- Sr2ZnO3 (Immm, orthorhombic), S_O (next to 1 Zn), 1/15 substitution: HSE a-axis length 3.523 angstrom, unit-cell edge length b 4.062 angstrom, lattice constant c 13.10 angstrom, ⟨dNN⟩ at the dopant site 2.239 angstrom, volume change per atom 4.553 %
- orthorhombic CuGeO3 (Pmma), Sb substituting for Cu, 1 in 8: r²SCAN+D3(BJ) (remark: not the ground state) total magnetization of the cell 6 Bohr magnetons, highest spin moment of any atom 0.721 Bohr magnetons
- Mn8Al7As (Cmmm), middle pair: GGA-PBEsol density of states within about 0.4 eV of the Fermi energy 0.967 states/eV per atom, electron spin polarization in an energy window around EF -75.33 %, total magnetization of the cell 24.95 Bohr magnetons, highest spin moment of any atom 1.718 Bohr magnetons
- In2Ga2TeS3 (Fmm2, orthorhombic): MACE-MPA-0 (machine-learned potential) average volume per atom 27 Å3/atom
- MgAgCu (P4/nmm, tetragonal), Au_Cu, 1/8 substitution: HSE density of states within about 0.4 eV of the Fermi energy 0.255 states/eV per atom
- In6N3PAs2 (Cm, monoclinic), P_N^× (site 1 of 3), 36-atom host supercell, chemical potentials taken from the elemental phases: r²SCAN E_form -0.9 eV
- Ga2AlB2As5 (R3m, rhombohedral): PET-OMAD-S (machine-learned potential) heat of formation 0.0 eV/atom
- Hf2CSb (P63/mmc, hexagonal), Hf_Sb^×, 32-atom simulation cell: r²SCAN average outward displacement of the defect's nearest neighbors 0.040 angstrom, maximum host-atom displacement Δr_max 0.079 angstrom
- Ba2RhAgN (P4/mmm, tetragonal): PET-OMat-S (machine-learned potential) elastic stiffness constant C44 16.71 GPa, Poisson's ratio (Hill) 0.290, longitudinal sound velocity vl (polycrystalline) 3.717 km s⁻¹, polycrystalline transverse sound velocity 2.020 km s⁻¹, Debye temperature ΘD from the average sound velocity 226.2 K
- La3Ni2N3P2 (I4/mmm), (100) surface, 5.7 Å film: vdW-DF3-opt2 (remark: doubtful: it includes the strain energy of another functional's geometry) surface formation energy 1.7 J m⁻²
- Sn2SiGe3 (I-4m2, tetragonal): LDA density of states within about 0.4 eV of the Fermi energy 0.065 states/eV per atom
- MgRh6Si4 (P-6m2), neutral Rh vacancy (5-fold site), 33-atom cell, from the pure elements: r²SCAN E_form 2.3 eV
- Au3CuSn4 (P-3m1, trigonal), V_Au^× (site 3 of 4), 48-atom simulation cell: r²SCAN+SOC density of states within about 0.4 eV of the Fermi energy 0.347 states/eV per atom
- MgTa2Pd9 (P4/mmm, tetragonal), V_Ta^×, 24-atom host supercell, chemical potentials taken from the elemental phases: GGA-PBEsol E_form 3.2 eV
- Ba3SrSn2O8 (Amm2, orthorhombic): GGA-PBEsol heat of formation -2.5 eV/atom
- Cu3Co (R-3m, rhombohedral): TM density of states within about 0.4 eV of the Fermi energy 0.715 states/eV per atom, electron spin polarization in an energy window around EF -55.48 %, highest spin moment of any atom 1.592 Bohr magnetons
- orthorhombic CaZrO3 (Pnma), Sr substituting for Zr, 1 in 8: r²SCAN substitution energy E_sub 8.6 eV
- U2PtC2 (I4/mmm, tetragonal), V_U^×, 25-atom host supercell, chemical potentials taken from the elemental phases: HSE (remark: doubtful: it includes the strain energy of another functional's geometry) E_form 4.7 eV
- ZrGeO4 (I41/amd), (110) surface, 4.7 Å film: AM05 E_vac − E_VBM 7.5 eV
- SrAlSiH (11-20) surface (P3m1, trigonal), film 12.6 angstroms in thickness: GGA-PBEsol surface formation energy 1.0 J m⁻²
- YPd3Se4 (Pm-3n, cubic): HSE calculated energy of the lowest unoccupied state relative to the highest occupied state 0.000 eV
- Ge5Si9C2 (Pm), neutral Si vacancy (site 8 of 9), 32-atom cell, from the pure elements: HSE (remark: doubtful: it includes the strain energy of another functional's geometry) E_form 1.8 eV
- MoP (Pnma, orthorhombic): MACE-MPA-0 (machine-learned potential) GH 126.9 GPa, VRH-averaged elastic modulus E 321.7 GPa, Poisson's ratio (Hill) 0.268, longitudinal sound velocity vl (polycrystalline) 7.397 km s⁻¹, polycrystalline transverse sound velocity 4.165 km s⁻¹, Debye temperature ΘD from the average sound velocity 566.9 K; vs experiment: MoP (hexagonal WC-type, P-6m2): Debye temperature = 573 K (single crystal, calorimetric, specific heat)
- VCr5 (Cmmm): HSE density of states within about 0.4 eV of the Fermi energy 0.418 states/eV per atom